First-principles data

crystal	symmetry	system	functional	result	observed
Ba$_{2}$VCl$_{6}$ (barium vanadium chloride)	Fm$\bar{3}$m	-	PBE	D$_{calc}$ 3.84 g/cm^3; decomposition energy ΔE$_{d}$ (compound minus competing phases) 84 meV atom⁻¹; E$_{coh}$ 4.05 eV per atom	-
LaMgIr3Si	P-6m2	-	r2SCAN	formation energy per atom -0.68 eV per atom	-
BeSiO$_{3}$	Aem2	-	r2SCAN0	magnetic moment 0.00 μB per atom	-
Ni$_{20}$B$_{6}$As$_{3}$	Fm$\bar{3}$m	-	r2SCAN	D$_{calc}$ 8.53 g/cm^3; decomposition energy ΔE$_{d}$ (compound minus competing phases) 58 meV atom⁻¹; E$_{coh}$ 5.00 eV per atom; total density of states (TDOS) at E$_{F}$ 0.64 per eV per atom	-
iron dioxide	I$\bar{4}$2d	-	r2SCAN	D$_{calc}$ 3.28 g/cm^3; decomposition energy ΔE$_{d}$ (compound minus competing phases) 256 meV atom⁻¹; E$_{coh}$ 4.61 eV per atom; total density of states (TDOS) at E$_{F}$ 0.12 per eV per atom	-
merwinite (tricalcium magnesium disilicate)	-	-	an optimally tuned hybrid	calculated bandgap energy 8.44 eV	-
zinc(II) hydroxide	P2$_{1}$	spin-restricted	r2SCAN+rVV10	cell volume per atom 8.4 Å^3/atom	Zn(OH)2 (P212121): volume = 10.66 Å³/atom (120 K, diffraction)
GdPdAs (gadolinium palladium arsenide)	R3m	-	r2SCAN	cell volume per atom 20.7 Å^3/atom	-